DFT results

cubic perovskite CsPbCl$_{3}$, -0.5% biaxial strain in the (001) plane by r²SCAN -> average volume per atom 36.1 Å³/atom; vs lab value: unstrained CsPbCl3 (Pm-3m): volume = 35.22 Å³/atom (diffraction)
BiInS$_{3}$ (space group R3m, #160) by LDA -> average volume per atom 23.0 Å³/atom
LaYSn2Sb2O12 (space group P31m), +0.75% biaxial strain in the (0001) plane by r²SCAN -> average volume per atom 14.0 Å³/atom
Ru3RhNiAl5 (space group P4mm) by SevenNet-l3i5 (machine-learned potential) -> average volume per atom 13.4 Å³/atom
Ba$_{2}$Mg$_{6}$Si$_{2}$Ge (space group Amm2, #38) by GGA-PBEsol -> average volume per atom 25.3 Å³/atom
Hf7Mn2 (space group C2/m) by GGA-PBEsol -> average volume per atom 18.7 Å³/atom
Ti$_{3}$MoSi$_{4}$ (space group Pmmm, #47), +1.5% biaxial strain in the (001) plane by r²SCAN -> average volume per atom 14.6 Å³/atom
CoIn$_{2}$ (space group Fddd, #70), -1.5% uniaxial strain along [001] by HSE -> average volume per atom 17.8 Å³/atom; vs lab value: unstrained CoIn2 (Fddd): volume = 18.46 Å³/atom (diffraction)